Computed values

formula & symmetry & case & functional & remark & result & experiment \\
\hline
Ni7Ge2Si2 & P3m1 & - & PET-OMat-S (machine-learned potential) & - & single-crystal elastic constant C44 22.84 GPa; Voigt-Reuss-Hill Poisson ratio ν_VRH 0.391; longitudinal sound speed in the polycrystalline material 5.466 km/s; shear sound speed (polycrystalline) 2.315 km/s; θD^el 340.2 K & - \\
Fe₅Pt & P-3m1 & - & DFT (PBE) & - & DOS within ~0.2 eV of EF 0.992 states/eV per atom; spin polarisation near the Fermi level -51.45 %; maximum atom-resolved spin moment 2.791 μB & - \\
Ga₂In₃ScP₆ & Cm & - & PET-OMAD-S+D3(BJ) (machine-learned potential) & - & formation energy -0.31 eV per atom & - \\
VAsF & P3m1 & - & PBE+D3(BJ) & - & volume 14.1 Å³/atom & - \\
TiSnS4 & I-4 & +3% uniaxial strain along [001] & DFT-LDA & - & calculated bandgap 0.73 eV & - \\
AuLi₃O & Pm-3m & - & HSE06 hybrid DFT & - & calculated Eg (direct) 1.013 eV & - \\
InScYN₃ & I4mm & - & DFT (PBEsol) & - & lowest ω_opt(Γ) (< 0 if imaginary) 96.60 cm⁻¹ & - \\
SnMn₃P & R-3m & - & DFT (PBEsol) & - & DOS within ~0.4 eV of EF 0.580 states/eV per atom; maximum atom-resolved spin moment 3.039 μB & - \\
Bi₂SSeTe & - & nanosheet & PBE+D3(BJ) & doubtful & CBM depth below vacuum 4.60 eV & - \\
FeSb₂ & Pnnm & started as Pnnm & rVV10 & - & calculated bandgap 0.00 eV & band gap 0.03 eV (marcasite, orthorhombic Pnnm, single crystal, four-probe resistivity) \\
Nb₂CSi & R-3m & - & DFT (PBE) & - & unit-cell parameter a 3.179 Å; unit-cell edge length c 19.55 Å; crystallographic density Dx 6.576 g/cm^3; average nearest-neighbor distance 2.331 Å & - \\
SnZrBa₂O₆ & Fm-3m & +1.5% uniaxial strain along [111], other dimensions held & DFT (PBE) & - & strain energy Es 2.514 meV/atom; uniaxial stress (+ tensile, − compressive) 3.755 GPa & - \\
NiFe & Pm-3m & - & DFT-LDA & - & net magnetic moment μ 1.64 μB/atom & Fe0.5Ni0.5 (alloy, Fm-3m): saturation moment per atom 1.56 μB (single crystal, 300 K, disordered, volume magnetization) \\
GaSc₅N₆ & P2/m & - & RPBE & - & formation energy -1.39 eV per atom & - \\
W₃Ta₂N₅ & Cm & +3% biaxial strain in the (010) plane & r2SCAN meta-GGA & - & longest Ta–X distance (X = first-shell neighbor) 2.292 Å; out-of-plane strain ε⊥ for the (010) orientation -1.729 % & - \\
AlBN2 & P-6m2 & - & PET-OMat-S (machine-learned potential) & doubtful: it includes the strain energy of another functional's geometry & formation energy -0.46 eV per atom & - \\